Simulation summary

1T-HfS2 (P-3m1, #164) | PET-OMat-S+D3(BJ) (machine-learned potential) | average volume per atom 21.5 Å³ per atom
SnSiO4 (C2, #5) | LDA | average volume per atom 17.3 Å³ per atom
SiGe (I-4m2, #119) | LAK | average volume per atom 17.1 Å³ per atom
fluorite-type GeO2 | PBE | average volume per atom 9.7 Å³ per atom [measured: GeO2 (P42/mnm): volume = 9.26 Å³/atom (diffraction)]
L12 Pd3Fe, +1.6% (110) biaxial strain | PBE | average volume per atom 15.0 Å³ per atom
Pb3Si5 (P3m1) | PET-MAD-S 1.6 (machine-learned potential) | average volume per atom 26.8 Å³ per atom
AgSb3 (Pm-3m, #221) | PET-MAD-S 1.6 (machine-learned potential) | average volume per atom 25.1 Å³ per atom
HfSnS2Se2 (P3m1), at 1 GPa | PBE+D3(BJ) | average volume per atom 23.1 Å³ per atom
TiSiO4 (Cmmm, #65), uniaxial strain ∥ [100]: -1.5% | RPBE | average volume per atom 9.5 Å³ per atom
BiFeSc2O6 (R3, #146) | SevenNet-0 (machine-learned potential) | average volume per atom 12.7 Å³ per atom
V2LaCaO6 (P21, #4) | PBE+U | average volume per atom 11.9 Å³ per atom
ScGa2AlO6 (R3), -1.5% biaxial strain in the (0001) plane | MACE-MPA-0 (machine-learned potential) | average volume per atom 9.9 Å³ per atom